DFT results

## TlCuTiN2 (No. 115)
r2SCAN meta-GGA results
average volume per atom: 16 Å³/atom

## CoVBiO6 (No. 102)
PBE+U results
average volume per atom: 12 Å³/atom

## CaAgO2 (No. 67)
DFT (PBEsol) results
average volume per atom: 13 Å³/atom

## InAl2BSb4 (No. 156)
DFT (PBEsol) results
average volume per atom: 28 Å³/atom

## Cd2SeTe (No. 115)
bond-order (force field) results
average volume per atom: 31 Å³/atom

## Rb2Ca2Cl5Br (Cmmm)
DFT (PBEsol) results
average volume per atom: 31 Å³/atom

## YSc4InN6 (Amm2), +1.2% biaxial strain in the (001) plane
r2SCAN meta-GGA results
average volume per atom: 14 Å³/atom

## MoSi2-type AlAu2
DFT (PBE) results
average volume per atom: 17 Å³/atom

## Pd5AgSn2 (No. 38), pressurized to 5 GPa
SevenNet-0 (machine-learned potential) results
average volume per atom: 16 Å³/atom

## SnCdSeTe (R3m)
rVV10 results
average volume per atom: 29 Å³/atom

## YReOs2Si2 (No. 65), pressurized to 4.5 GPa
optB86b-vdW results
average volume per atom: 16 Å³/atom

## Ti2WRu3 (No. 65), ε_[100] = -1%, uniaxial
PET-MAD-S 1.6 (machine-learned potential) results
average volume per atom: 15 Å³/atom

## Ga2AlSb3 (No. 156), -0.8% (0001) biaxial strain
PET-OMAD-S (machine-learned potential) results
average volume per atom: 28 Å³/atom

## Pt2GeSi (No. 31), pressurized to 20 GPa
DFT (PBEsol) results
average volume per atom: 14 Å³/atom

## Ni4GeSi3 (Pm), -3% biaxial strain in the (001) plane
MACE-MPA-0 (machine-learned potential) results
average volume per atom: 12 Å³/atom

## ScAlN2 (R3m), -0.75% biaxial strain in the (10-10) plane
DFT (PBEsol) results
average volume per atom: 12 Å³/atom

## Li2Si2O5 (Ccc2)
DFT (PBEsol) results
average volume per atom: 11 Å³/atom
measured: volume 11.23 Å³/atom (293 K, diffraction)

## Fe2GeSi (No. 187), +1% (0001) biaxial strain
MACE-MPA-0 (machine-learned potential) results
average volume per atom: 14 Å³/atom

## TaNbAsP (No. 44), -3.6% (010) biaxial strain
r2SCAN meta-GGA results
average volume per atom: 16 Å³/atom

## GaSb (gallium antimonide), -1.5% (111) biaxial strain
DFT (PBE) results
average volume per atom: 29 Å³/atom

## α-PbO2-type germania (No. 60)
DFT (PBEsol) results
average volume per atom: 9 Å³/atom
measured: GeO2 (P42/mnm): volume 9.20 Å³/atom (diffraction)

## NiAsSe (No. 71)
PET-OMat-S (machine-learned potential) results
remark: doubtful: it relaxed to a cell whose proportions differ from the given one's by over 8%
average volume per atom: 20 Å³/atom
measured: NiAsSe (P213): volume 16.66 Å³/atom (diffraction)

## Zr6FeTe2 (P-62m), -1.5% uniaxial strain along [1-100]
PET-OMat-S (machine-learned potential) results
average volume per atom: 21 Å³/atom

## RhCo4Ni (No. 156), ε_[1-100] = +0.75%, uniaxial
PET-OMat-S (machine-learned potential) results
average volume per atom: 12 Å³/atom